GGA-PBE run on CoRh in No. 164, -0.5% uniaxial strain along [11-20] finished: total magnetic moment per atom = 0.00 μ_B/atom
WC+U run on LiLa2FeO6 in R-3, +2.4% biaxial strain in the (0001) plane finished: total magnetic moment per atom = 0.30 μ_B/atom
WC run on Co9Fe in No. 187, at 6 GPa finished: total magnetic moment per atom = 1.60 μ_B/atom
LDA run on Fe2PtNi9 in P4/mmm finished: total magnetic moment per atom = 0.95 μ_B/atom
revPBE run on ZnMn3N in No. 221, on the lattice of Ni3ZnN finished: total magnetic moment per atom = 0.88 μ_B/atom
rev-vdW-DF2 run on VMoP2I2 in No. 187 (remark: doubtful) finished: total magnetic moment per atom = 0.36 μ_B/atom
r²SCAN run on Fe4CaSrO8 in No. 44 finished: total magnetic moment per atom = 0.00 μ_B/atom
GGA-PBE run on Ni4CoSrAs3 in No. 63 finished: total magnetic moment per atom = 0.00 μ_B/atom
GGA-PBE run on Li2CdMn3O8 in R-3m finished: total magnetic moment per atom = 0.64 μ_B/atom
WC run on AlFe6Zr4Sb in No. 164, spins alternating (0001) planes finished: total magnetic moment per atom = 0.00 μ_B/atom
GGA-PBEsol run on CsCl-type FeCo, -1% uniaxial strain along [110] finished: total magnetic moment per atom = 2.22 μ_B/atom; vs experiment: FeCo (Pm-3m): net moment = 2.42 μB/atom (at room temperature, by vibrating sample magnetometry, on an annealed powder)
GGA-PBE run on HfMn2Pd9 in R-3m finished: total magnetic moment per atom = 0.00 μ_B/atom
r²SCAN run on FeMgO2 in No. 166 finished: total magnetic moment per atom = 1.00 μ_B/atom
r²SCAN run on Ni4PbO8 in R-3m finished: total magnetic moment per atom = 0.15 μ_B/atom
GGA-PBEsol run on ZnCoCs6Cl10 in No. 121, -2.4% uniaxial strain along [110] finished: total magnetic moment per atom = 0.17 μ_B/atom
r²SCAN run on CrTaN2 in No. 123, +4.5% biaxial strain in the (001) plane finished: total magnetic moment per atom = 0.77 μ_B/atom